Computed values

Formula, Space group, System, Functional, Remark, Result, experiment
ordered Cs0.5Rb0.5TlI2, "P2/m, monoclinic", "Pb atom occupying a Tl lattice site (site 1 of 2), 1 of 8 replaced", CAM-B3LYP, -, calculated energy gap between occupied and unoccupied states 3.817 eV; total magnetization of the cell 1 Bohr magnetons; largest atomic spin magnetic moment 0.558 Bohr magnetons, -
Sr4Sb2N(100), "I4/mmm, tetragonal", 10.0 Å thin film, HSE06, -, work function 3.81 eV, -
CuLuAs2(100), "P4/nmm, tetragonal", 9.5 Å thin film, r²SCAN, -, surface energy 1.24 J/m2, -
Al3Fe4Si, "P4/mmm, tetragonal", "Ge atom occupying an Al lattice site (14-fold site), 1 of 12 replaced", TM, doubtful: it includes the strain energy of another functional's geometry, energy of substitution 0.07 eV, -
ordered Hf0.5Ti0.5WO4, "Cm, monoclinic", -, PBEsol, -, mixing enthalpy with respect to C2/m HfWO4 and C2/m TiWO4 11.48 meV per atom, -
dicesium cerium hexachloride (Cs2CeCl6), "P-3m1, trigonal", "(0001) surface, 12.0 Å thin film", HSE06, -, surface energy 0.04 J/m2, -
Nb2TaSi2(100), "P4/mbm, tetragonal", 13.4 Å thin film, SOGGA, doubtful: it includes the strain energy of another functional's geometry, surface energy 2.87 J/m2, -
Ru2NiGeSi2, P4/mmm, -, r²SCAN, -, density of states N(E) averaged over approximately E_F ± 0.2 eV 0.316 states/eV per atom, -
MnTi6P2(10-10), "P-62m, hexagonal", 11.7 Å thin film, r²SCAN, doubtful: the reference from which the result counts may be unsound, surface energy 1.70 J/m2, -
InPt2Hf2Sb, "I-42d, tetragonal", -, HSE06, -, CBM effective mass 0.64 mₑ, -
Co3ScB2, "P6/mmm, hexagonal", "Hf atom occupying a Sc lattice site, 1 of 6 replaced", r²SCAN, -, density of states N(E) averaged over approximately E_F ± 0.4 eV 0.519 states/eV per atom, -
MgSc2S4, "Fd-3m, cubic", -, LDA, -, calculated band gap E_g 1.33 eV, "band gap = 3.0 eV (powder, 300 K, optical)"
AgCa2O6At, "R3, rhombohedral", "neutral Ag vacancy, periodic cell with 40 atoms", HSE06, doubtful, calculated largest E_g near the Fermi energy 0.496 eV; total magnetization of the cell 0.997 Bohr magnetons; largest atomic spin magnetic moment 0.187 Bohr magnetons, -
Pt4CoMn4Fe, "Amm2, orthorhombic", -, PBEsol, -, volume 13.2 Å3/atom, -
PtNiLa2O6(010), "P21/c, monoclinic", 8.5 Å thin film, r2SCAN+rVV10, -, net magnetization 0.27 μB per atom, -
double perovskite CoCa2TeO6, -, -, r2SCAN+rVV10, -, calculated largest E_g near the Fermi energy 1.300 eV; calculated energy gap between occupied and unoccupied states 1.300 eV, -
rhombohedral BaTiO3, R3m, "Cd substituting for Ti, 1 in 7", HSE06, -, calculated largest E_g near the Fermi energy 3.574 eV; calculated energy gap between occupied and unoccupied states 0.000 eV; total magnetization of the cell 2 Bohr magnetons; largest atomic spin magnetic moment 0.221 Bohr magnetons, undoped BaTiO3 (P4mm): band gap = 3.1 eV (single crystal)
rock-salt lanthanum monoantimonide, -, "neutral H in an interstitial position, periodic cell with 32 atoms", r²SCAN, -, largest displacement magnitude among host-lattice atoms 0.197 Å, -
ordered Mg0.25Hg0.5Zn0.25Se, "I-42m, tetragonal", -, PET-OMat-S (machine-learned potential), -, Debye characteristic temperature from elastic data 186.6 K, -
Ga2Ti6C(111), "Fm-3m, cubic", 14.0 Å thin film, PBEsol, doubtful, net magnetization 0.21 μB per atom, -
Pb3CdTe4, Cmmm, "Li substituting for Pb (site 2 of 2), 1 in 12", HSE06, -, calculated energy gap between occupied and unoccupied states 0.000 eV, -
wurtz-stannite CdAg2SiS4, -, "Sb atom occupying a Si lattice site, 1 of 4 replaced", PBEsol, -, total magnetization of the cell 0.926 Bohr magnetons; largest atomic spin magnetic moment 0.156 Bohr magnetons, -
ordered Cd0.2Hg0.4Zn0.4Te, "Cm, monoclinic", "neutral Hg vacancy (site 1 of 2), 30-atom supercell, elemental reference states", mBEEF, doubtful: it includes the strain energy of another functional's geometry, formation energy E_f 1.63 eV, -
InSeO3F, P-1, "(100) surface, 8.2 Å film", LDA, -, EA 4.86 eV, -
NaP, P212121, "(001) surface, 5.0 Å film", HSE06, -, EA 1.25 eV, -
Ti2Ga3, P4/m, "(110) surface, 17.6 Å film", r²SCAN, -, avg. NN distance r_NN 2.648 Å; extent of the slab's atomic coordinates along the surface normal 16.65 Å; minimum atomic pair distance r_min 2.610 Å, -
CdZn26, "C2/m, monoclinic", -, r²SCAN, -, density of states N(E) averaged over approximately E_F ± 0.4 eV 0.191 states/eV per atom, -
Au3Cr, "I4/mmm, tetragonal", "neutral Cr self-interstitial, periodic cell with 32 atoms", r²SCAN, doubtful, largest displacement magnitude among host-lattice atoms 0.824 Å, -
CoZrSi3(100), "Cmmm, orthorhombic", 7.6 Å thin film, LDA, -, work function 4.73 eV, -
SnPb3TeSSe2, "C2/m, monoclinic", -, r²SCAN, doubtful: the cell and its end members may not have kept one structure, mixing enthalpy with respect to R-3m Pb3SnS2Se2 and R-3m Pb3SnTe2Se2 24.72 meV per atom, -
CuCa4, "P-1, triclinic", "Ag atom occupying a Cu lattice site, 1 of 6 replaced", PBEsol, -, density of states N(E) averaged over approximately E_F ± 0.4 eV 1.006 states/eV per atom, -
VTi2N3(010), "P21/m, monoclinic", 8.8 Å thin film, PBEsol, -, density of states N(E) averaged over approximately E_F ± 0.2 eV 0.467 states/eV per atom, -